- Cs2Hg3I8 in Cm: PBE+D3 volume 44.7 Å³/atom; vs measured: volume = 45.23 Å³/atom (294 K, diffraction)
- K2AgVS4 in Fddd: HSE06 hybrid DFT volume 27.1 Å³/atom; vs measured: volume = 26.18 Å³/atom (diffraction)
- B1 HfN: r2SCAN meta-GGA volume 11.6 Å³/atom; vs measured: volume = 11.53 Å³/atom (diffraction)
- orthorhombic SiSe2: r2SCAN0 volume 30.6 Å³/atom; vs measured: volume = 28.25 Å³/atom (diffraction)
- CaC2 in I4/mmm: r2SCAN meta-GGA volume 16.1 Å³/atom; vs measured: CaC2 (P-1): volume = 16.32 Å³/atom (diffraction)
- Yb-211 (BaYb2CuO5): DFT (PBE) volume 13.7 Å³/atom; vs measured: volume = 13.28 Å³/atom (diffraction)
- LiTi2O4 spinel: HSEsol volume 10.4 Å³/atom; vs measured: volume = 10.55 Å³/atom (diffraction)
- rocksalt AgBr in Fm-3m: rVV10 volume 24.9 Å³/atom; vs measured: volume = 24.07 Å³/atom (diffraction)
- orthorhombic SiS2 in Ibam: B3LYP (remark: it relaxed far from the starting structure) volume 75.8 Å³/atom; vs measured: volume = 24.96 Å³/atom (diffraction)
- HgCr2Se4 in Fd-3m: LAK volume 23.8 Å³/atom
- rhombohedral As: AM05 volume 20.9 Å³/atom; vs measured: volume = 21.53 Å³/atom (diffraction)
- half-Heusler HfNiSn: OFR2 volume 18.4 Å³/atom; vs measured: volume = 18.77 Å³/atom (diffraction)